Q: What does r2SCAN give for ErTl [Pm-3m]?
A: The cell volume per atom is 27.1 Å3/atom.
Measurements on it find a volume of 25.41 Å³/atom (diffraction).

Q: What does HSE06 give for Al6GeRh6Si2 [R-3]?
A: The cell volume per atom is 14.8 Å3/atom.

Q: What does r2SCAN give for zinc-blende GeSn?
A: The cell volume per atom is 28.8 Å3/atom.

Q: What does r2SCAN+D3(BJ) give for Pd3PtSe8 [C2/m]?
A: The cell volume per atom is 20.0 Å3/atom.

Q: What does PBEsol give for GePt2Y [P63/mmc]?
A: The cell volume per atom is 18.2 Å3/atom.

Task: estimate the HSE06 result for HfMg8Pb4Zr3 [I4/mmm].
Answer: cell volume per atom 21.9 Å3/atom

Q: What does r2SCAN give for Sr5V4O15 [P-3m1]?
A: The cell volume per atom is 11.8 Å3/atom.

Q: What does BEEF-vdW give for C2N3Ti5 [Immm]?
A: The cell volume per atom is 9.9 Å3/atom.

Task: estimate the rev-vdW-DF2 result for S2Se2Te2W3 [Imm2].
Answer: cell volume per atom 21.9 Å3/atom

Task: estimate the PBEsol result for Co8Mo [I4/mmm].
Answer: cell volume per atom 10.7 Å3/atom

Q: What does r2SCAN give for IrPtSi2Zr2 [Pmn21]?
A: The cell volume per atom is 16.2 Å3/atom.

Task: estimate the PBEsol result for CuLa2Sn4 [Pm].
Answer: cell volume per atom 25.7 Å3/atom

Task: estimate the r2SCAN+rVV10 result for InGa4P4As [R3m].
Answer: cell volume per atom 21.6 Å3/atom

Task: estimate the PBEsol result for BiDyO8V2 [I-4m2].
Answer: cell volume per atom 13.7 Å3/atom

Q: What does PBEsol give for Ga2PdY [Cmcm]?
A: The cell volume per atom is 17.9 Å3/atom.

Q: What does PBEsol give for Br12Ir2KNa2Rb3 [Cm]?
A: The cell volume per atom is 32.6 Å3/atom.

Q: What does PBEsol give for C3NbTa2W [R3m]?
A: The cell volume per atom is 11.8 Å3/atom.

Q: What does r2SCAN give for NbV6Mo2 [C2/m]?
A: The cell volume per atom is 14.3 Å3/atom.

Task: estimate the PBEsol result for Co2GeLi [P4/mmm].
Answer: cell volume per atom 10.9 Å3/atom
Experimentally, Co2GeLi (Fm-3m) has a volume of 11.41 Å³/atom (diffraction).

Task: estimate the PET-OMAD-S (machine-learned potential) result for InAl2C [P63/mmc].
Answer: cell volume per atom 14.7 Å3/atom

Q: What does PBEsol give for AlNa2ScTe4 [P2/m]?
A: The cell volume per atom is 27.5 Å3/atom.

Task: estimate the PBEsol result for GaN6Sc4Y [P3m1] (remark: doubtful: it relaxed to a cell whose proportions differ from the given one's by over 8%).
Answer: cell volume per atom 11.4 Å3/atom

Task: estimate the PET-MAD-S 1.6 (machine-learned potential) result for Pd2Te3 [R-3c].
Answer: cell volume per atom 24.7 Å3/atom

Q: What does PET-OMat-S (machine-learned potential) give for vacancy-ordered double perovskite Cl6Cs2Te?
A: The cell volume per atom is 35.4 Å3/atom.
As measured, Cl6Cs2Te (Fm-3m) has a volume of 31.69 Å³/atom (diffraction).